Q: What does DFT-PBEsol give for hexagonal ZrCu<sub>2</sub>Sn [P6<sub>3</sub>/mmc, no. 194]?
A: The volume per atom is 16.5 A^3/atom.

Q: What does DFT (r2SCAN) give for orthorhombic Cu<sub>6</sub>BiSbSe<sub>8</sub> [Amm2, no. 38]?
A: The volume per atom is 23.2 A^3/atom.

Q: What does r2SCAN+rVV10 give for trigonal ScBi<sub>4</sub>Se<sub>7</sub> [P-3m1, no. 164]?
A: The volume per atom is 28.0 A^3/atom.

Task: estimate the DFT (r2SCAN) result for orthorhombic RuPd<sub>2</sub>Au<sub>6</sub> [Immm, no. 71].
Answer: volume per atom 16.7 A^3/atom

Q: What does optB86b-vdW give for Hf2RhHg3 [P4mm]?
A: The volume per atom is 19.8 A^3/atom.

Task: estimate the HISS result for Rh2Pt7 [P-31m].
Answer: volume per atom 14.7 A^3/atom

Task: estimate the MS1 result for trigonal InAl<sub>5</sub>P<sub>2</sub>As<sub>4</sub> [P3m1, no. 156] (P = 0.5 GPa).
Answer: volume per atom 23.0 A^3/atom

Q: What does DFT (r2SCAN) give for tetragonal molybdenum digermanide (+1.5% uniaxial deformation along [100])?
A: The volume per atom is 15.2 A^3/atom.
When unstrained MoGe2 (Pnma) is measured, the volume is 15.65 Å³/atom (diffraction).

Q: What does DFT (r2SCAN) give for cubic Ba<sub>2</sub>LaCoO<sub>6</sub> [Fm-3m, no. 225]?
A: The volume per atom is 14.6 A^3/atom.

Q: What does DFT (r2SCAN) give for monoclinic AlBPSb [Pm, no. 6] ((001)-plane biaxial strain: -2%)?
A: The volume per atom is 18.8 A^3/atom.

Task: estimate the DFT-PBEsol result for trigonal Mg<sub>3</sub>Cd<sub>2</sub>BeSe<sub>6</sub> [P3m1, no. 156].
Answer: volume per atom 25.3 A^3/atom

Task: estimate the TM result for tetragonal Fe<sub>2</sub>ZnSi [P4/mmm, no. 123] (+3% uniaxial deformation along [001]).
Answer: volume per atom 11.0 A^3/atom

Task: estimate the DFT (r2SCAN) result for tetragonal Ti<sub>3</sub>Au [P4/mmm, no. 123].
Answer: volume per atom 17.0 A^3/atom
In the lab, Ti3Au (Pm-3m) shows a volume of 17.83 Å³/atom (diffraction).

Task: estimate the DFT-PBEsol result for InGa4P4Sb [Imm2].
Answer: volume per atom 22.5 A^3/atom

Q: What does PET-OMat-S (machine-learned potential) give for orthorhombic MnFePtNi<sub>5</sub> [Amm2, no. 38] (+1% uniaxial deformation along [100])?
A: The volume per atom is 11.9 A^3/atom.

Q: What does DFT-PBEsol give for tetragonal Ta<sub>5</sub>Cr<sub>4</sub> [I4/mmm, no. 139]?
A: The volume per atom is 14.8 A^3/atom.

Task: estimate the hybrid DFT (HSE06) result for arsenopyrite-type iridium dinitride ((100)-plane biaxial strain: -1.5%).
Answer: volume per atom 8.8 A^3/atom

Q: What does DFT (r2SCAN) give for tetragonal WPt<sub>3</sub> [P4/mmm, no. 123]?
A: The volume per atom is 15.4 A^3/atom.

Q: What does PET-OMat-S+D3(BJ) (machine-learned potential) give for monoclinic In<sub>3</sub>AlN<sub>3</sub>As [Pm, no. 6] ((100)-plane biaxial strain: +1.2%)?
A: The volume per atom is 17.3 A^3/atom.

Q: What does HISS give for orthorhombic ZrCuAl [Imma, no. 74]?
A: The volume per atom is 16.4 A^3/atom.

Task: estimate the DFT (r2SCAN) result for WNb2Ge2Si4 [C2/m] (+1% uniaxial strain along [001]).
Answer: volume per atom 14.8 A^3/atom

Q: What does hybrid DFT (HSE06) give for Sn2C [Fm-3m]?
A: The volume per atom is 20.8 A^3/atom.

Q: What does HSE03 give for rhombohedral Mg<sub>2</sub>RhAl<sub>3</sub> [R-3m, no. 166]?
A: The volume per atom is 16.7 A^3/atom.

Q: What does hybrid DFT (HSE06) give for orthorhombic PbTi<sub>2</sub>SnO<sub>6</sub> [Amm2, no. 38] (-0.5% uniaxial deformation along [100])?
A: The volume per atom is 13.6 A^3/atom.

Q: What does PET-OMAD-S (machine-learned potential) give for tetragonal Cu<sub>2</sub>SiP<sub>2</sub> [I-42d, no. 122]?
A: The volume per atom is 15.4 A^3/atom.

Task: estimate the MACE-MPA-0 (machine-learned potential) result for tetragonal TiPt<sub>9</sub>Cu<sub>2</sub> [P4/mmm, no. 123].
Answer: volume per atom 14.9 A^3/atom

Q: What does DFT (r2SCAN) give for tetragonal VWMoMn [P4<sub>2</sub>/mmc, no. 131]?
A: The volume per atom is 13.9 A^3/atom.

Q: What does DFT-PBEsol give for hexagonal dilithium disulfide [P6<sub>3</sub>/mmc, no. 194]?
A: The volume per atom is 15.8 A^3/atom.

Q: What does CHGNet 0.3.0 (machine-learned potential) give for B20 manganese silicide?
A: The volume per atom is 11.3 A^3/atom.
In experiments on it, the volume is 11.82 Å³/atom (diffraction).

Q: What does hybrid DFT (HSE06) give for Sc2InTe [R-3m]?
A: The volume per atom is 25.0 A^3/atom.

Task: estimate the DFT-PBEsol result for tetragonal CoPdSi [P4/nmm, no. 129].
Answer: volume per atom 13.3 A^3/atom

Task: estimate the DFT-PBEsol result for tetragonal ScTiCu<sub>4</sub> [P4/mmm, no. 123].
Answer: volume per atom 13.8 A^3/atom